DFT results

## monoclinic Ge$_3$Si$_{11}$ (No. 8), substitutional Sn on the Ge site ($\mathrm{Sn_{Ge}}$) (site 2 of 3), sublattice concentration 1/6
r2SCAN results
lattice constant a: 27.86 Å
lattice constant b: 3.904 Å
lattice constant c: 5.515 Å
mean distance from the doped site to its 4 nearest neighbours: 2.552 Å
change in volume per atom: 1.705 %

## layered LiMoO$_2$ (No. 166), (11-20) surface plane, thickness t = 6.9 Å
PBEsol results
work function: 3.54 eV

## PbSb2O6-type calcium metaantimonate (No. 162)
r2SCAN results
lattice constant a: 5.257 Å
lattice constant c: 5.031 Å
density: 5.235 g/cm³
mean distance to the nearest neighbour: 2.039 Å
shortest distance between two atoms: 1.993 Å
experimental value: a = 5.241, c = 5.022 Å

## monoclinic MoAg (No. 11), (010) surface plane, thickness t = 12.3 Å
EAM (force field) results
remark: doubtful
surface energy: 1.54 J/m2

## rutile magnesium fluoride (No. 136), (001) surface plane, thickness t = 9.3 Å
PBE0@PBE results
ionization potential: 10.28 eV

## monoclinic K$_3$RbPd$_6$Te$_8$ (No. 5)
PBE results
electron effective mass: 0.47 m_e

## trigonal MgZn$_7$S$_8$ (No. 156)
PBE0@PBE results
theoretical band gap: 4.09 eV

## orthorhombic Cs$_2$SnGeBrCl$_5$ (No. 47)
PBE+D3 results
volume: 33.4 Å³/atom